Simulation summary

Ti4Sb4Te3Se in C2 / PET-MAD-S 1.6 (machine-learned potential) / polycrystalline shear wave velocity: 2.400 km/s / Debye temperature from elastic constants: 279.7 K
1T-calcium iodide, two-dimensional (2D) nanosheet, 2 layers thick / rVV10 / ionization potential (IP): 6.69 eV
GeSi$_{11}$C$_2$ in R3m, substitutional P on the C site ($\mathrm{P_{C}}$) (site 1 of 2), substitution level 1/6 / MACE-MPA-0 (machine-learned potential) / substitution energy E$_{sub}$: -2.09 eV
Cr$_2$Hf$_2$C$_3$ in R3m / r²SCAN / density of states within about 0.4 eV of the Fermi energy: 0.207 states/eV per atom / spin polarisation in the vicinity of the Fermi level: 19.09 % / highest spin magnetic moment among all atomic sites: 2.384 Bohr magnetons
SrIn2I4 in C2/m, (100) surface, 18.2 Å film / r²SCAN+SOC / ionization potential (IP): 5.74 eV
RaCoTeO$_6$ in P312 / r²SCAN / a: 5.070 Å / lattice constant c: 6.021 Å
SiGe$_3$S$_4$ in Cm / HSE06+D3(BJ) / formation enthalpy: -0.40 eV per atom
ScInAlN3 in C2/c / HSE (remark: doubtful) / electron effective mass m*: 0.61 mₑ
Pd6InBi2 in P-62m / HSE (remark: doubtful: it includes the strain energy of another functional's geometry) / formation enthalpy: -0.54 eV per atom
Ba$_2$LuWO$_6$ in Fm-3m, (110) surface plane, 11.7 Å thick layer / N12 (remark: doubtful: it includes the strain energy of another functional's geometry) / surface energy γ: 1.17 J m-2
CoPt8 in I4/mmm, (110) surface, 17.5 Å film / PBEsol+DMFT / max. long-lived d moment (PM state): 1.833 Bohr magnetons / largest instantaneous d-shell magnetic moment: 2.026 Bohr magnetons
TaNb$_2$WS$_8$ in Imm2, neutral S monovacancy ($\mathrm{V_{S}}$) (site 3 of 4), 24-atom cell, μ$_i$ = μ$_i$(pure element) / r²SCAN+D3(BJ)-ATM / ΔE$_f$: 2.56 eV
KUF$_6$ in R-3, (11-20) surface plane, 7.7 Å thick layer / LDA+U / highest spin magnetic moment among all atomic sites: 0.826 Bohr magnetons
CaLa3Te4 in Cmmm, neutral Te vacancy (next to 1 Ca and 5 La), 32-atom cell / optB88-vdW / density of states within about 0.4 eV of the Fermi energy: 0.559 states/eV per atom
TaCuZn$_2$, (110)-oriented film, thickness of about 8 Å, with substitution of the outermost Cu by Ni / GGA-PBEsol / density of states within about 0.2 eV of the Fermi energy: 0.531 states/eV per atom
Rh2O3(II)-type alumina, substitutional H on the O site ($\mathrm{H_{O}}$) (site 1 of 2), substitution level 1/24 / mBEEF / net μ$_{spin}$ per cell: 0.999 Bohr magnetons / highest spin magnetic moment among all atomic sites: 0.098 Bohr magnetons
GdFeSi in P4/nmm / GGA-PBEsol / a: 3.989 Å / lattice constant c: 6.556 Å [measured: a = 4.007, c = 6.806 Å (polycrystal, powder X-ray diffraction)]
ilmenite-type SnTiO$_3$ / GW (G0W0@PBEsol) / computed band gap: 2.53 eV [measured: band gap = 1.82 eV (powder, diffuse reflectance)]
tin dioxide in C2/m / HSE / computed band gap: 3.19 eV [measured: SnO2 (P42/mnm): band gap = 3.6 eV (300 K, optical)]
Ta$_2$MoAlN$_2$ in P4/nmm, substitutional Zn on the Al site ($\mathrm{Zn_{Al}}$), substitution level 1/8 / GGA-PBEsol (remark: doubtful) / substitution energy E$_{sub}$: 0.19 eV
SnSSe in P63mc / LDA / hole conductivity effective mass (directional harmonic mean): 0.652 mₑ
CoAu$_8$ in I4/mmm, (100) surface plane, 17.4 Å thick layer / GGA-PBEsol (remark: not the ground state) / net magnetic moment μ: 0.20 μB per atom
Hf$_2$TaSnS$_8$ in P3m1 / r²SCAN+SOC / density of states within about 0.4 eV of the Fermi energy: 0.196 states/eV per atom
CrRh$_2$ in P-62m / HSE (remark: doubtful: it includes the strain energy of another functional's geometry) / formation enthalpy: 0.30 eV per atom